{"formula": "AlO₄Ta", "sg": "C2/m", "case": "temperature: 300", "xc": "Boltzmann equation in r2SCAN", "mean κ_lat at T = 300 K obtained by solving the phonon Boltzmann equation with r2SCAN force constants [W m⁻¹ K⁻¹]": 17.57, "lattice thermal conductivity along the least conductive direction at 300 K (r2SCAN) [W m⁻¹ K⁻¹]": 14.62, "ratio of maximum to minimum directional lattice thermal conductivity at 300 K from the Boltzmann transport equation with the r2SCAN functional": 1.57, "average phonon linewidth-to-frequency ratio at 300 K from the Boltzmann transport equation with r2SCAN [%]": 1.36, "relative coherence contribution to the lattice thermal conductivity at 300 K (BTE, r2SCAN) [%]": 1.74, "experiment": "thermal conductivity = 3.9 W/(m K) (polycrystal, 94.5% dense, 298 K, laser flash with DSC heat capacity)"}
{"formula": "InScTe₃", "sg": "Pnma", "case": "temperature: 300, grain: 20", "xc": "Boltzmann equation in r2SCAN", "mean κ_lat at T = 300 K obtained by solving the phonon Boltzmann equation with r2SCAN force constants [W m⁻¹ K⁻¹]": 1.72, "lattice thermal conductivity along the least conductive direction at 300 K (BTE, r2SCAN) [W m⁻¹ K⁻¹]": 0.80, "ratio of maximum to minimum directional lattice thermal conductivity at 300 K from the Boltzmann transport equation with the r2SCAN functional": 4.30, "average phonon linewidth-to-frequency ratio at 300 K from the Boltzmann transport equation with r2SCAN [%]": 2.66, "relative coherence contribution to the lattice thermal conductivity at 300 K (BTE, r2SCAN) [%]": 5.83, "r2SCAN orientationally averaged lattice thermal conductivity κ_lat for 20 nm grains at 300 K [W m⁻¹ K⁻¹]": 0.761}
{"formula": "telluronevskite (Bi3TeSe2)", "sg": "P-3m1", "case": "temperature: 300", "xc": "Boltzmann equation in r2SCAN+rVV10", "remark": "without scattering by electrons; metallic, and in good metals electrons carry most of the heat; the lattice part leaves out scattering by electrons, so may be too high", "mean κ_lat at T = 300 K obtained by solving the phonon Boltzmann equation with r2SCAN force constants [W m⁻¹ K⁻¹]": 1.24}
{"formula": "CuGd₃O₆", "sg": "P1̄", "case": "temperature: 300", "xc": "Boltzmann equation in r2SCAN", "remark": "without scattering by spins", "mean κ_lat at T = 300 K obtained by solving the phonon Boltzmann equation with r2SCAN force constants [W m⁻¹ K⁻¹]": 3.30, "lattice thermal conductivity along the least conductive direction at 300 K (r2SCAN) [W m⁻¹ K⁻¹]": 2.76, "ratio of maximum to minimum directional lattice thermal conductivity at 300 K from the Boltzmann transport equation with the r2SCAN functional": 1.32}
{"formula": "O₈SnZr₃", "sg": "P1", "case": "temperature: 300, grain: 20", "xc": "Boltzmann equation in r2SCAN", "mean κ_lat at T = 300 K obtained by solving the phonon Boltzmann equation with r2SCAN force constants [W m⁻¹ K⁻¹]": 6.55, "lattice thermal conductivity along the least conductive direction at 300 K (BTE, r2SCAN) [W m⁻¹ K⁻¹]": 5.99, "ratio of maximum to minimum directional lattice thermal conductivity at 300 K from the Boltzmann transport equation with the r2SCAN functional": 1.20, "average phonon linewidth-to-frequency ratio at 300 K from the Boltzmann transport equation with r2SCAN [%]": 1.81, "relative coherence contribution to the lattice thermal conductivity at 300 K (BTE, r2SCAN) [%]": 6.33, "r2SCAN orientationally averaged lattice thermal conductivity κ_lat for 20 nm grains at 300 K [W m⁻¹ K⁻¹]": 3.11}
{"formula": "HfZr2N4", "sg": "Pnma", "case": "temperature: 300", "xc": "Boltzmann equation in r2SCAN", "mean κ_lat at T = 300 K obtained by solving the phonon Boltzmann equation with r2SCAN force constants [W m⁻¹ K⁻¹]": 7.19, "lattice thermal conductivity along the least conductive direction at 300 K (r2SCAN) [W m⁻¹ K⁻¹]": 3.97, "ratio of maximum to minimum directional lattice thermal conductivity at 300 K from the Boltzmann transport equation with the r2SCAN functional": 3.18, "average phonon linewidth-to-frequency ratio at 300 K from the Boltzmann transport equation with r2SCAN [%]": 1.93, "relative coherence contribution to the lattice thermal conductivity at 300 K (BTE, r2SCAN) [%]": 8.63}
{"formula": "perovskite GaO₃Tm", "case": "temperature: 300, grain: 20", "xc": "Boltzmann equation in r2SCAN", "mean κ_lat at T = 300 K obtained by solving the phonon Boltzmann equation with r2SCAN force constants [W m⁻¹ K⁻¹]": 6.51, "lattice thermal conductivity along the least conductive direction at 300 K (BTE, r2SCAN) [W m⁻¹ K⁻¹]": 6.23, "ratio of maximum to minimum directional lattice thermal conductivity at 300 K from the Boltzmann transport equation with the r2SCAN functional": 1.09, "average phonon linewidth-to-frequency ratio at 300 K from the Boltzmann transport equation with r2SCAN [%]": 2.26, "relative coherence contribution to the lattice thermal conductivity at 300 K (BTE, r2SCAN) [%]": 7.84, "r2SCAN orientationally averaged lattice thermal conductivity κ_lat for 20 nm grains at 300 K [W m⁻¹ K⁻¹]": 2.93}
{"formula": "AsCuGa₂Se₂", "sg": "I4̄m2", "case": "temperature: 300", "xc": "Boltzmann equation in r2SCAN", "mean κ_lat at T = 300 K obtained by solving the phonon Boltzmann equation with r2SCAN force constants [W m⁻¹ K⁻¹]": 9.58, "lattice thermal conductivity along the least conductive direction at 300 K (BTE, r2SCAN) [W m⁻¹ K⁻¹]": 7.21, "ratio of maximum to minimum directional lattice thermal conductivity at 300 K from the Boltzmann transport equation with the r2SCAN functional": 1.49, "average frequency-normalised phonon broadening at 300 K at the r2SCAN level [%]": 1.5}
{"formula": "ordered BeTe₀.₇₅Se₀.₂₅", "sg": "I4̄2m", "case": "temperature: 300", "xc": "Boltzmann equation in r2SCAN", "mean κ_lat at T = 300 K obtained by solving the phonon Boltzmann equation with r2SCAN force constants [W m⁻¹ K⁻¹]": 39.66, "lattice thermal conductivity along the least conductive direction at 300 K (BTE, r2SCAN) [W m⁻¹ K⁻¹]": 39.13, "ratio of maximum to minimum directional lattice thermal conductivity at 300 K from the Boltzmann transport equation with the r2SCAN functional": 1.02, "average frequency-normalised phonon broadening at 300 K at the r2SCAN level [%]": 0.3}
{"formula": "La₂O₅Sr₂", "sg": "Cmce", "xc": "Boltzmann equation in r2SCAN", "mean κ_lat at T = 300 K obtained by solving the phonon Boltzmann equation with r2SCAN force constants [W m⁻¹ K⁻¹]": 2.15, "lattice thermal conductivity along the least conductive direction at 300 K (BTE, r2SCAN) [W m⁻¹ K⁻¹]": 1.88, "ratio of maximum to minimum directional lattice thermal conductivity at 300 K from the Boltzmann transport equation with the r2SCAN functional": 1.22, "average phonon linewidth-to-frequency ratio at 300 K from the Boltzmann transport equation with r2SCAN [%]": 4.71, "relative coherence contribution to the lattice thermal conductivity at 300 K (BTE, r2SCAN) [%]": 25.07}
{"formula": "GaNO₂Zn₂", "sg": "Cmc2₁", "case": "temperature: 300, grain: 20", "xc": "Boltzmann equation in r2SCAN", "mean κ_lat at T = 300 K obtained by solving the phonon Boltzmann equation with r2SCAN force constants [W m⁻¹ K⁻¹]": 35.50, "lattice thermal conductivity along the least conductive direction at 300 K (BTE, r2SCAN) [W m⁻¹ K⁻¹]": 25.82, "ratio of maximum to minimum directional lattice thermal conductivity at 300 K from the Boltzmann transport equation with the r2SCAN functional": 1.60, "average phonon linewidth-to-frequency ratio at 300 K from the Boltzmann transport equation with r2SCAN [%]": 0.79, "relative coherence contribution to the lattice thermal conductivity at 300 K (BTE, r2SCAN) [%]": 0.66, "r2SCAN orientationally averaged lattice thermal conductivity κ_lat for 20 nm grains at 300 K [W m⁻¹ K⁻¹]": 7.9}
{"formula": "Sc3InS6", "sg": "I41/amd", "case": "temperature: 300", "xc": "Boltzmann equation in r2SCAN", "mean κ_lat at T = 300 K obtained by solving the phonon Boltzmann equation with r2SCAN force constants [W m⁻¹ K⁻¹]": 6.26, "lattice thermal conductivity along the least conductive direction at 300 K (BTE, r2SCAN) [W m⁻¹ K⁻¹]": 5.87, "ratio of maximum to minimum directional lattice thermal conductivity at 300 K from the Boltzmann transport equation with the r2SCAN functional": 1.10, "average phonon linewidth-to-frequency ratio at 300 K from the Boltzmann transport equation with r2SCAN [%]": 1.13, "relative coherence contribution to the lattice thermal conductivity at 300 K (BTE, r2SCAN) [%]": 5.46}
{"formula": "La2N2S", "sg": "C2/m", "case": "temperature: 300", "xc": "Boltzmann equation in r2SCAN", "mean κ_lat at T = 300 K obtained by solving the phonon Boltzmann equation with r2SCAN force constants [W m⁻¹ K⁻¹]": 6.21, "lattice thermal conductivity along the least conductive direction at 300 K (r2SCAN) [W m⁻¹ K⁻¹]": 4.50, "r2SCAN anisotropy ratio (max/min) of the lattice thermal conductivity κL at 300 K": 1.6, "average frequency-normalised phonon broadening at 300 K at the r2SCAN level [%]": 1.8, "relative coherence contribution to the lattice thermal conductivity at 300 K (BTE, r2SCAN) [%]": 1.87}
{"formula": "AlCNSi", "sg": "Pmn2₁", "case": "temperature: 300", "xc": "Boltzmann equation in r2SCAN+rVV10", "mean κ_lat at T = 300 K obtained by solving the phonon Boltzmann equation with r2SCAN force constants [W m⁻¹ K⁻¹]": 262.36, "lattice thermal conductivity along the least conductive direction at 300 K (BTE, r2SCAN) [W m⁻¹ K⁻¹]": 240.49, "ratio of maximum to minimum directional lattice thermal conductivity at 300 K from the Boltzmann transport equation with the r2SCAN functional": 1.26, "average phonon linewidth-to-frequency ratio at 300 K from the Boltzmann transport equation with r2SCAN [%]": 0.17, "relative coherence contribution to the lattice thermal conductivity at 300 K (BTE, r2SCAN) [%]": 0.04}
{"formula": "CsPN2", "sg": "Cmce", "case": "temperature: 300", "xc": "Boltzmann equation in r2SCAN", "mean κ_lat at T = 300 K obtained by solving the phonon Boltzmann equation with r2SCAN force constants [W m⁻¹ K⁻¹]": 5.37, "lattice thermal conductivity along the least conductive direction at 300 K (BTE, r2SCAN) [W m⁻¹ K⁻¹]": 0.64, "ratio of maximum to minimum directional lattice thermal conductivity at 300 K from the Boltzmann transport equation with the r2SCAN functional": 13.29, "average phonon linewidth-to-frequency ratio at 300 K from the Boltzmann transport equation with r2SCAN [%]": 1.92, "relative coherence contribution to the lattice thermal conductivity at 300 K (BTE, r2SCAN) [%]": 4.25}
{"formula": "Zn3BeSe4", "sg": "I-42m", "case": "temperature: 300", "xc": "Boltzmann equation in r2SCAN", "mean κ_lat at T = 300 K obtained by solving the phonon Boltzmann equation with r2SCAN force constants [W m⁻¹ K⁻¹]": 15.16, "lattice thermal conductivity along the least conductive direction at 300 K (r2SCAN) [W m⁻¹ K⁻¹]": 14.6, "ratio of maximum to minimum directional lattice thermal conductivity at 300 K from the Boltzmann transport equation with the r2SCAN functional": 1.06, "average phonon linewidth-to-frequency ratio at 300 K from the Boltzmann transport equation with r2SCAN [%]": 0.67, "relative coherence contribution to the lattice thermal conductivity at 300 K (BTE, r2SCAN) [%]": 0.71}
{"formula": "CuPS", "sg": "Pnma", "xc": "Boltzmann equation in r2SCAN", "remark": "without scattering by electrons", "mean κ_lat at T = 300 K obtained by solving the phonon Boltzmann equation with r2SCAN force constants [W m⁻¹ K⁻¹]": 9.97}
{"formula": "thortveitite (O₇Sc₂Si₂)", "sg": "C2/m", "case": "temperature: 300", "xc": "Boltzmann equation in r2SCAN", "mean κ_lat at T = 300 K obtained by solving the phonon Boltzmann equation with r2SCAN force constants [W m⁻¹ K⁻¹]": 10.05, "lattice thermal conductivity along the least conductive direction at 300 K (r2SCAN) [W m⁻¹ K⁻¹]": 9.32, "r2SCAN anisotropy ratio (max/min) of the lattice thermal conductivity κL at 300 K": 1.19, "average frequency-normalised phonon broadening at 300 K at the r2SCAN level [%]": 1.8, "relative coherence contribution to the lattice thermal conductivity at 300 K (BTE, r2SCAN) [%]": 4.09, "experiment": "thermal conductivity = 9.3 W/(m K) (polycrystal, 295 K, steady-state thermoreflectance)"}
{"formula": "orthorhombic CrO₄V", "case": "temperature: 300", "xc": "Boltzmann equation in r2SCAN", "remark": "without scattering by spins", "mean κ_lat at T = 300 K obtained by solving the phonon Boltzmann equation with r2SCAN force constants [W m⁻¹ K⁻¹]": 27.63, "lattice thermal conductivity along the least conductive direction at 300 K (BTE, r2SCAN) [W m⁻¹ K⁻¹]": 26.10, "ratio of maximum to minimum directional lattice thermal conductivity at 300 K from the Boltzmann transport equation with the r2SCAN functional": 1.10}
{"formula": "O₄SnZn₂", "sg": "P4₁22", "case": "temperature: 300", "xc": "Boltzmann equation in r2SCAN", "mean κ_lat at T = 300 K obtained by solving the phonon Boltzmann equation with r2SCAN force constants [W m⁻¹ K⁻¹]": 9.40, "lattice thermal conductivity along the least conductive direction at 300 K (r2SCAN) [W m⁻¹ K⁻¹]": 9.30, "r2SCAN anisotropy ratio (max/min) of the lattice thermal conductivity κL at 300 K": 1.03, "average frequency-normalised phonon broadening at 300 K at the r2SCAN level [%]": 2.2, "relative coherence contribution to the lattice thermal conductivity at 300 K (BTE, r2SCAN) [%]": 5.32}
{"formula": "TiMoN2", "sg": "P63/mmc", "case": "temperature: 300, grain: 20", "xc": "Boltzmann equation in r2SCAN", "remark": "without scattering by electrons; metallic, and in good metals electrons carry most of the heat; the lattice part leaves out scattering by electrons, so may be too high", "mean κ_lat at T = 300 K obtained by solving the phonon Boltzmann equation with r2SCAN force constants [W m⁻¹ K⁻¹]": 7.12, "lattice thermal conductivity along the least conductive direction at 300 K (BTE, r2SCAN) [W m⁻¹ K⁻¹]": 5.86, "ratio of maximum to minimum directional lattice thermal conductivity at 300 K from the Boltzmann transport equation with the r2SCAN functional": 1.32, "r2SCAN orientationally averaged lattice thermal conductivity κ_lat for 20 nm grains at 300 K [W m⁻¹ K⁻¹]": 4.02}
{"formula": "Al₂BeN₄Si", "sg": "Pmn2₁", "case": "temperature: 300", "xc": "Boltzmann equation in r2SCAN", "mean κ_lat at T = 300 K obtained by solving the phonon Boltzmann equation with r2SCAN force constants [W m⁻¹ K⁻¹]": 91.37, "lattice thermal conductivity along the least conductive direction at 300 K (r2SCAN) [W m⁻¹ K⁻¹]": 80.8, "ratio of maximum to minimum directional lattice thermal conductivity at 300 K from the Boltzmann transport equation with the r2SCAN functional": 1.21, "average phonon linewidth-to-frequency ratio at 300 K from the Boltzmann transport equation with r2SCAN [%]": 0.27, "relative coherence contribution to the lattice thermal conductivity at 300 K (BTE, r2SCAN) [%]": 0.24}
{"formula": "CdHfO₃", "sg": "R3̄", "case": "temperature: 300", "xc": "Boltzmann equation in r2SCAN", "mean κ_lat at T = 300 K obtained by solving the phonon Boltzmann equation with r2SCAN force constants [W m⁻¹ K⁻¹]": 6.99, "lattice thermal conductivity along the least conductive direction at 300 K (r2SCAN) [W m⁻¹ K⁻¹]": 5.93, "r2SCAN anisotropy ratio (max/min) of the lattice thermal conductivity κL at 300 K": 1.27, "average frequency-normalised phonon broadening at 300 K at the r2SCAN level [%]": 2.3, "relative coherence contribution to the lattice thermal conductivity at 300 K (BTE, r2SCAN) [%]": 3.94}
{"formula": "AgMg2InS4", "sg": "Pmn21", "case": "temperature: 300", "xc": "Boltzmann equation in r2SCAN+rVV10", "mean κ_lat at T = 300 K obtained by solving the phonon Boltzmann equation with r2SCAN force constants [W m⁻¹ K⁻¹]": 2.35, "lattice thermal conductivity along the least conductive direction at 300 K (BTE, r2SCAN) [W m⁻¹ K⁻¹]": 1.98, "ratio of maximum to minimum directional lattice thermal conductivity at 300 K from the Boltzmann transport equation with the r2SCAN functional": 1.44, "mean fractional phonon linewidth ⟨Γ/ω⟩ at T = 300 K from vdW-corrected r²SCAN [%]": 2.3, "relative coherence contribution to the lattice thermal conductivity at 300 K (BTE, r2SCAN) [%]": 6.16}